formula  space group  system  method  result  experiment
Pt3In  Pm-3m  on the lattice of Ag3In  DFT-PBEsol  elastic modulus C44 49.85 GPa; Hill-averaged Poisson ratio 0.340; polycrystalline longitudinal sound velocity 3.291 km s⁻¹; transverse elastic wave velocity in the polycrystal 1.620 km s⁻¹; Debye temperature derived from elastic moduli 207.7 K  unstrained Pt3In (Cu3Au type, Pm-3m): Debye temperature = 272 K (calorimetric, extrapolated to 0 K)
rock salt TiB  -  -  DFT-PBEsol  elastic modulus C44 43.95 GPa; Hill-averaged Poisson ratio 0.303; polycrystalline longitudinal sound velocity 8.292 km s⁻¹; transverse elastic wave velocity in the polycrystal 4.411 km s⁻¹; Debye temperature derived from elastic moduli 653.5 K  TiB (Pnma): Debye temperature = 662 K (calorimetric, traces of TiB2, low-temperature specific heat)
tetragonal Na2HgO2 (sodium mercury oxide)  I4/mmm  -  PET-OMAD-S (machine-learned potential)  elastic modulus C44 20.38 GPa; Hill-averaged Poisson ratio 0.242; polycrystalline longitudinal sound velocity 3.705 km s⁻¹; transverse elastic wave velocity in the polycrystal 2.163 km s⁻¹; Debye temperature derived from elastic moduli 286.8 K  -
NiSe  P63/mmc  on the lattice of NiS  PET-OMat-S (machine-learned potential)  elastic modulus C44 51.41 GPa; Hill-averaged Poisson ratio 0.450; polycrystalline longitudinal sound velocity 5.492 km s⁻¹; transverse elastic wave velocity in the polycrystal 1.659 km s⁻¹; Debye temperature derived from elastic moduli 237.3 K  -
rock-salt ScS  Fm-3m  -  DFT-PBE  elastic modulus C44 34.38 GPa; Hill-averaged Poisson ratio 0.270; polycrystalline longitudinal sound velocity 6.949 km s⁻¹; transverse elastic wave velocity in the polycrystal 3.904 km s⁻¹; Debye temperature derived from elastic moduli 496.2 K  -
CuPt-ordered InP0.5As0.5  -  -  DFT-PBEsol  elastic modulus C44 25.52 GPa; Hill-averaged Poisson ratio 0.293; empirically predicted hardness H_V 4.419 GPa; polycrystalline longitudinal sound velocity 4.381 km s⁻¹; transverse elastic wave velocity in the polycrystal 2.372 km s⁻¹; Debye temperature derived from elastic moduli 263.4 K  -
B2 NiAl  Pm-3m  at 5 GPa  DFT-PBEsol  elastic modulus C44 141.3 GPa; Hill-averaged Poisson ratio 0.310; polycrystalline longitudinal sound velocity 7.046 km s⁻¹; transverse elastic wave velocity in the polycrystal 3.698 km s⁻¹; Debye temperature derived from elastic moduli 547.1 K  NiAl (CsCl type (B2), Pm-3m) at ambient pressure: Poisson's ratio = 0.31; NiAl (Pm-3m) at ambient pressure: C44 = 116.8 GPa (single crystal)
trigonal HfSiC2  P3m1  -  PET-MAD-S 1.6 (machine-learned potential)  elastic modulus C44 78.68 GPa; Hill-averaged Poisson ratio 0.283; polycrystalline longitudinal sound velocity 6.214 km s⁻¹; transverse elastic wave velocity in the polycrystal 3.421 km s⁻¹; Debye temperature derived from elastic moduli 481.6 K  -
NiWMoAl  F-43m  -  DFT-PBEsol  elastic modulus C44 80.43 GPa; free-carrier plasma energy averaged over all directions 4.277 eV; bulk resistivity × MFP, directional mean 9.735 10⁻¹⁶ Ω m²; Hill-averaged Poisson ratio 0.395; polycrystalline longitudinal sound velocity 5.188 km s⁻¹; transverse elastic wave velocity in the polycrystal 2.164 km s⁻¹  -
B2AlP2Sb  I-4m2  -  DFT-PBEsol  elastic modulus C44 90.75 GPa; Hill-averaged Poisson ratio 0.219; empirically predicted hardness H_V 11.54 GPa; polycrystalline longitudinal sound velocity 7.378 km s⁻¹; transverse elastic wave velocity in the polycrystal 4.427 km s⁻¹; Debye temperature derived from elastic moduli 572.9 K  -
HfMoN2  P-6m2  -  SevenNet-0 (machine-learned potential)  elastic modulus C44 61.38 GPa; Hill-averaged Poisson ratio 0.383; polycrystalline longitudinal sound velocity 6.979 km s⁻¹; transverse elastic wave velocity in the polycrystal 3.035 km s⁻¹; Debye temperature derived from elastic moduli 462.6 K  -
tetragonal TiVC2 (titanium vanadium carbide)  P4/mmm  -  PET-OMat-S (machine-learned potential)  elastic modulus C44 177.6 GPa; Hill-averaged Poisson ratio 0.218; polycrystalline longitudinal sound velocity 10.04 km s⁻¹; transverse elastic wave velocity in the polycrystal 6.028 km s⁻¹; Debye temperature derived from elastic moduli 935.7 K  -
HfZr2N3  I4/mmm  -  PET-OMAD-S (machine-learned potential)  elastic modulus C44 107.1 GPa; Hill-averaged Poisson ratio 0.262; polycrystalline longitudinal sound velocity 6.822 km s⁻¹; transverse elastic wave velocity in the polycrystal 3.877 km s⁻¹; Debye temperature derived from elastic moduli 566.3 K  -
tetragonal Ti-Ag compound TiAg3  P4/mmm  -  MACE-MPA-0 (machine-learned potential)  elastic modulus C44 44.72 GPa; Hill-averaged Poisson ratio 0.371; polycrystalline longitudinal sound velocity 3.783 km s⁻¹; transverse elastic wave velocity in the polycrystal 1.714 km s⁻¹; Debye temperature derived from elastic moduli 220.6 K  -
cubic Hf-Ag-In compound HfAg2In  Fm-3m  -  DFT (LDA)  elastic modulus C44 73.36 GPa; Hill-averaged Poisson ratio 0.397  -
cubic Y-Ag-Al compound YAg2Al  Fm-3m  -  DFT-PBEsol  elastic modulus C44 25.95 GPa; Hill-averaged Poisson ratio 0.398; polycrystalline longitudinal sound velocity 4.131 km s⁻¹; transverse elastic wave velocity in the polycrystal 1.700 km s⁻¹; Debye temperature derived from elastic moduli 214.3 K  -
trigonal ordered Ga0.5In0.5P  P3m1  -  PET-OMAD-S (machine-learned potential)  elastic modulus C44 29.64 GPa; Hill-averaged Poisson ratio 0.287; empirically predicted hardness H_V 5.206 GPa; polycrystalline longitudinal sound velocity 5.062 km s⁻¹; transverse elastic wave velocity in the polycrystal 2.769 km s⁻¹; Debye temperature derived from elastic moduli 324.4 K  -
trigonal SrGaGeH  P3m1  -  PET-OMAD-S (machine-learned potential)  elastic modulus C44 36.32 GPa; Hill-averaged Poisson ratio 0.225; polycrystalline longitudinal sound velocity 4.241 km s⁻¹; transverse elastic wave velocity in the polycrystal 2.528 km s⁻¹; Debye temperature derived from elastic moduli 314.7 K  -
trigonal HfTiCN  P3m1  -  PET-OMAD-S (machine-learned potential)  elastic modulus C44 4.67 GPa; Hill-averaged Poisson ratio 0.377  HfTiCN (alloy, Fm-3m): Poisson's ratio = 0.21 (sound velocity)
trigonal BAl2As3  P3m1  -  PET-OMAD-S (machine-learned potential)  elastic modulus C44 38.48 GPa; Hill-averaged Poisson ratio 0.268; empirically predicted hardness H_V 6.543 GPa; polycrystalline longitudinal sound velocity 5.815 km s⁻¹; transverse elastic wave velocity in the polycrystal 3.274 km s⁻¹; Debye temperature derived from elastic moduli 400.7 K  -
cubic ReO3  Pm-3m  at 5 GPa  DFT-PBEsol  elastic modulus C44 66.40 GPa; Hill-averaged Poisson ratio 0.294; polycrystalline longitudinal sound velocity 7.890 km s⁻¹; transverse elastic wave velocity in the polycrystal 4.260 km s⁻¹; Debye temperature derived from elastic moduli 600.2 K  ReO3 (ReO3 type, Pm-3m) at ambient pressure: C44 = 68 GPa (single crystal, 303 K, free vibration resonance); ReO3 (cubic, Pm-3m) at ambient pressure: Poisson's ratio = 0.235 (293 K, Hill average from single-crystal elastic constants, resonance), Debye temperature = 576.1 K (single crystal, 293 K, from elastic constants, from Hill average of single-crystal elastic constants, resonance)
tetragonal BeZnS2 (beryllium zinc sulfide)  P-4m2  -  PET-OMat-S (machine-learned potential)  elastic modulus C44 58.34 GPa; Hill-averaged Poisson ratio 0.261; polycrystalline longitudinal sound velocity 6.480 km s⁻¹; transverse elastic wave velocity in the polycrystal 3.687 km s⁻¹; Debye temperature derived from elastic moduli 472.7 K  -
TaRuGe  P4/nmm  -  PET-MAD-S 1.6 (machine-learned potential)  elastic modulus C44 91.12 GPa; Hill-averaged Poisson ratio 0.273; polycrystalline longitudinal sound velocity 5.003 km s⁻¹; transverse elastic wave velocity in the polycrystal 2.797 km s⁻¹; Debye temperature derived from elastic moduli 367.7 K  -
α-Ca  -  -  AM05  elastic modulus C44 14.68 GPa; free-carrier plasma energy averaged over all directions 4.198 eV; bulk resistivity × MFP, directional mean 11.99 10⁻¹⁶ Ω m²; Hill-averaged Poisson ratio 0.293; polycrystalline longitudinal sound velocity 4.244 km s⁻¹; transverse elastic wave velocity in the polycrystal 2.296 km s⁻¹  C44 = 16.3 GPa (fcc, single crystal, 295 K), Poisson's ratio = 0.305, longitudinal speed of sound = 4180 m/s (α (Cu type, fcc)), transverse speed of sound = 2.49 km/s
dhcp Au  -  -  PET-OMat-S (machine-learned potential)  elastic modulus C44 9.33 GPa; Hill-averaged Poisson ratio 0.464; polycrystalline longitudinal sound velocity 2.825 km s⁻¹; transverse elastic wave velocity in the polycrystal 0.736 km s⁻¹; Debye temperature derived from elastic moduli 95.54 K  Au (Fm-3m): longitudinal speed of sound = 3200 m/s (typical value), transverse speed of sound = 1200 m/s (293 K, hard drawn); Au (fcc, Fm-3m): Poisson's ratio = 0.42, Debye temperature = 162 K
ZnO  F-43m  -  DFT-PBEsol  elastic modulus C44 62.93 GPa; Hill-averaged Poisson ratio 0.379; polycrystalline longitudinal sound velocity 5.886 km s⁻¹; transverse elastic wave velocity in the polycrystal 2.602 km s⁻¹; Debye temperature derived from elastic moduli 384.2 K  ZnO (wurtzite, P63mc): Poisson's ratio = 0.356 (Voigt average from measured single-crystal stiffnesses), transverse speed of sound = 2.833 km/s (single crystal, 293 K, Hill average from single-crystal constants, ultrasonic pulse), Debye temperature = 416 K (calorimetric, low-temperature limit); ZnO (zincite, P63mc): longitudinal speed of sound = 6.4 km/s
hexagonal Ta-Ti-Co compound TaTiCo6  P-6m2  -  PET-OMat-S (machine-learned potential)  elastic modulus C44 78.17 GPa; Hill-averaged Poisson ratio 0.311; polycrystalline longitudinal sound velocity 5.638 km s⁻¹; transverse elastic wave velocity in the polycrystal 2.954 km s⁻¹; Debye temperature derived from elastic moduli 432.6 K  -
rhombohedral Rh-Al compound RhAl  R-3m  -  DFT-PBEsol  elastic modulus C44 107.0 GPa; Γ-point frequency of the computational cell's topmost phonon branch 322.6 1/cm; Hill-averaged Poisson ratio 0.277; polycrystalline longitudinal sound velocity 6.646 km s⁻¹; transverse elastic wave velocity in the polycrystal 3.694 km s⁻¹; Debye temperature derived from elastic moduli 519.1 K  -
fcc Ir  -  -  DFT-PBE  elastic modulus C44 267.5 GPa; Hill-averaged Poisson ratio 0.237; polycrystalline longitudinal sound velocity 5.490 km s⁻¹; transverse elastic wave velocity in the polycrystal 3.225 km s⁻¹; Debye temperature derived from elastic moduli 437.7 K  C44 = 256 GPa (single crystal, 300 K), Poisson's ratio = 0.26 (fcc, 298 K, annealed), longitudinal speed of sound = 5.38 km/s (298 K), transverse speed of sound = 3050 m/s (fcc), Debye temperature = 420 K (calorimetric, fit of specific heat)
MgZnSSe  P3m1  -  PET-OMAD-S (machine-learned potential)  elastic modulus C44 17.42 GPa; Hill-averaged Poisson ratio 0.334; polycrystalline longitudinal sound velocity 4.822 km s⁻¹; transverse elastic wave velocity in the polycrystal 2.407 km s⁻¹; Debye temperature derived from elastic moduli 285.0 K  -
InB2N3  P3m1  -  PET-OMAD-S (machine-learned potential)  elastic modulus C44 108.5 GPa; Hill-averaged Poisson ratio 0.282; polycrystalline longitudinal sound velocity 8.135 km s⁻¹; transverse elastic wave velocity in the polycrystal 4.480 km s⁻¹; Debye temperature derived from elastic moduli 722.8 K  -
Heusler LuPd2Sn  -  -  optB88-vdW  elastic modulus C44 51.15 GPa; Hill-averaged Poisson ratio 0.375; polycrystalline longitudinal sound velocity 3.821 km s⁻¹; transverse elastic wave velocity in the polycrystal 1.708 km s⁻¹; Debye temperature derived from elastic moduli 214.1 K  Debye temperature = 246 K (cubic L21 Heusler, ceramic, calorimetric, relaxation calorimetry)